According to optB88-vdW, a free-standing 2D crystal of hafnium silicon telluride (strained +0.5% along both in-plane axes) has a work function of 5.0 eV.

According to GGA-PBEsol, silicon carbide (Cm) has a density of states within about 0.2 eV of the Fermi level of 0.172 states/eV per atom.

At the revPBE level, W$_{4}$Pt$_{3}$ (Fmm2) (at the lattice parameters of W$_{4}$Ag$_{3}$) shows a density of states within about 0.2 eV of the Fermi level of 0.781 states/eV per atom.

According to rVV10, α-molybdenum trichloride (ε$_{biax}$ = -3.6% in the (001) plane, all other strains zero) has a net magnetic moment of 0.0 μB per atom.

According to HSE, tetragonal sodium alanate has a computed smallest direct gap of 5.886 eV.

At the LDA level, Cs$_{4}$BiTaCl$_{12}$ (P-3m1) (remark: doubtful: it includes the strain energy of another functional's geometry) shows a formation energy of -1.8 eV per atom.

According to LDA, manganese(II) oxide (C2/m) has a volume of 9 Å³ per atom. In the lab, MnO (Fm-3m) shows a volume of 10.96 Å³/atom (diffraction).

According to GGA-PBEsol, Ge$_{3}$Hf$_{3}$N$_{8}$ (P-6) has a mean electron effective mass of 0.32 electron masses.

According to SevenNet-l3i5 (machine-learned potential), CuZnSi$_{2}$O$_{6}$ (R3) has a lowest optical phonon at the zone centre (negative if imaginary) of 130.0 cm⁻¹.

At the PBE+D3(BJ) level, Cu4SnAs4 (P-43m) shows a computed band gap of 0.0 eV.

At the GGA-PBEsol level, ordered Hf$_{0.5}$Zr$_{0.5}$O$_{2}$ (Pc) (biaxial ε$_{∥}$ = -1%, (001) plane) shows a lattice constant a of 4.997 Å, a lattice constant b of 4.976 Å, a lattice constant c of 5.268 Å, a density of 8.460 g/cm³, a mean distance to the nearest neighbour of 2.052 Å and a shortest distance from O to its first shell of neighbours of 2.020 Å.

At the SevenNet-0+D3(BJ) (machine-learned potential) level, ordered Cd$_{0.5}$Hg$_{0.5}$S$_{0.5}$Te$_{0.5}$ (P3m1) (under uniaxial strain of +0.5% in the [0001] direction) shows a lowest optical phonon at the zone centre (negative if imaginary) of 22.38 cm⁻¹.

According to GGA-PBEsol, SnWO5 (Pmc21) (+2% uniaxial strain along [001]) has an energy relative to the unstrained cell of 0.582 meV/atom and a uniaxial stress, positive in tension of 0.604 GPa.

According to r²SCAN, TiGeSiO$_{6}$ (P2) (biaxial ε$_{∥}$ = -1%, (001) plane) has a lattice constant a of 5.224 Å, a lattice constant b of 5.871 Å, a lattice constant c of 5.463 Å, a density of 2.736 g/cm³, a mean distance to the nearest neighbour of 1.673 Å and a shortest distance from Si to its first shell of neighbours of 1.609 Å.

According to HSE06@PBE, α-zinc phosphide (under uniaxial strain of -2% in the [110] direction) has a computed smallest direct gap of 1.010 eV. Experimentally, unstrained Zn3P2 (P42/nmc) has a band gap of 1.5 eV (300 K, direct).

According to LDA, FePtNi$_{2}$ (R-3m) has a net magnetic moment of 1.0 μB per atom.

At the GGA-PBE level, InGaAlP$_{3}$ (P3m1) shows a computed smallest direct gap of 1.004 eV.

At the PBE+D3(BJ) level, ordered HfS$_{1.5}$Se$_{0.5}$ (P3m1) (biaxial ε$_{∥}$ = -3%, (0001) plane) shows a computed band gap of 0.0 eV.

At the GGA-PBE level, Hf2InC MAX phase (P63/mmc) shows a density of states within about 0.2 eV of the Fermi level of 0.247 states/eV per atom.

At the GGA-PBE level, TaNbO$_{5}$ (Pmc2$_{1}$) (under uniaxial strain of -1.5% in the [010] direction) shows an energy relative to the unstrained cell of 0.501 meV/atom and a uniaxial stress, positive in tension of -0.390 GPa.

According to HSE06@PBE, CdZn2Te3 (P3m1) has a computed smallest direct gap of 1.473 eV.

At the SevenNet-l3i5 (machine-learned potential) level, NbOsCo3Cu3 (P-4m2) shows a bulk modulus of 189 GPa.

At the SevenNet-0 (machine-learned potential) level, SiCO$_{4}$ (P2) (biaxial ε$_{∥}$ = +4.5%, (001) plane) shows a volume of 11 Å³ per atom.

At the GGA-PBEsol level, barium monosilicide (Cmcm) (under 0.5 GPa) shows a density of states within about 0.2 eV of the Fermi level of 0.334 states/eV per atom.